tetragonal RuPdNi2 (P4/mmm, No. 123) by HISS (remark: doubtful: a missing or small moment may come from starting with too little spin, or none) -> lowest zone-center optical phonon frequency (negative if imaginary) 153.7 cm-1
CsCl-type H4NF, under +4.5% shear between [110] and [001] by PBEsol -> lowest zone-center optical phonon frequency (negative if imaginary) 218.4 cm-1
CrCu3Te3Se (R3m) by HSE06 -> V/N 26.0 Å³/atom
trigonal LaMnSbO6 (P312, No. 149), -2% (10-10) biaxial strain by r2SCAN (remark: without LO-TO splitting) -> highest-frequency Γ mode without LO–TO splitting 708 cm-1
trigonal ordered Hf0.5Ti0.5SeTe (P3m1, No. 156) by vdW-DF3-opt2 -> DOS within ~0.2 eV of E_F 0.332 states/eV per atom
orthorhombic Co4HfNbSi4 (Cmmm, No. 65) by PBEsol -> intrinsic resistivity at 300 K 14.3 μΩ-cm
tetragonal Y2LaCu (P4mm, No. 99) by PET-OMat-S (machine-learned potential) -> incompressibility 41 GPa
orthorhombic NaO2Cl (Cmcm, No. 63) by r2SCAN -> calculated band gap E_g 2.57 eV
orthorhombic RuNO2F6 (Cmmm, No. 65), 4.5 GPa by rVV10 (remark: doubtful: it relaxed to a cell whose proportions differ from the given one's by over 8%) -> maximum site-projected spin moment 1.745 Bohr magnetons
tetragonal La2Co2PbSi (P4mm, No. 99), constrained to the La2Co2GeSi lattice by LDA -> total magnetic moment per atom 0.10 μB/atom
InS (R-3m) by rVV10 -> V/N 27.5 Å³/atom [measured: InS (Pnnm): volume = 23.29 Å³/atom (diffraction)]
rhombohedral ordered Ga0.625Al0.375Sb (R3m, No. 160) by PET-OMAD-S (machine-learned potential) -> formation energy from the elements -0.12 eV atom⁻¹
triclinic Pb2HgSeTe2 (P1, No. 1) by MACE-MPA-0 (machine-learned potential) -> lowest zone-center optical phonon frequency (negative if imaginary) 24.50 cm-1
hexagonal Pd3Al (P63/mmc, No. 194) by AM05 (remark: doubtful: it includes the strain energy of another functional's geometry) -> formation energy from the elements -0.61 eV atom⁻¹
tetragonal ordered Mg0.4Cd0.2Zn0.4S (I-4m2, No. 119) by r²SCAN+D4 (remark: doubtful: it includes the strain energy of another functional's geometry) -> formation energy from the elements -1.25 eV atom⁻¹
rhombohedral In3Ga2Al2P7 (R3m, No. 160) by PET-OMAD-S+D3(BJ) (machine-learned potential) -> formation energy from the elements -0.29 eV atom⁻¹
trigonal SrAg2S2 (P-3m1, No. 164) by r2SCAN -> average electron effective mass 0.19 m_0
tetragonal PdCuIn2 (P4/mmm, No. 123) by r2SCAN -> crystallographic density D_x 9.710 g/cm3, average nearest-neighbor distance 2.806 Å, unit-cell edge length a 3.308 Å, c-axis lattice parameter 6.244 Å, mean Cu-site bond distance (CN = 8) 2.799 Å
tetragonal TiVCo2P2 (P-4m2, No. 115) by PET-OMat-S (machine-learned potential) (remark: without LO-TO splitting) -> highest-frequency Γ mode without LO–TO splitting 391 cm-1
tetragonal TiW5Sb2 (P-4m2, No. 115) by SG4 -> DOS within ~0.2 eV of E_F 0.527 states/eV per atom
orthorhombic ordered Zn0.5Hg0.5S (Pmn21, No. 31), +0.75% (001) biaxial strain by PET-OMAD-S (machine-learned potential) (remark: without LO-TO splitting) -> highest-frequency Γ mode without LO–TO splitting 321 cm-1
Z-phase TaCrN (P4/nmm) by mBEEF (remark: doubtful) -> DOS within ~0.4 eV of E_F 0.304 states/eV per atom
monoclinic ordered In2S0.5Se0.5 (C2/m, No. 12), under biaxial strain of +2% in the (001) plane, other dimensions fixed by HSE06 (remark: without LO-TO splitting) -> highest-frequency Γ mode without LO–TO splitting 160 cm-1
MgAu2Sn (Fm-3m) by HISS+SOC -> V/N 19.2 Å³/atom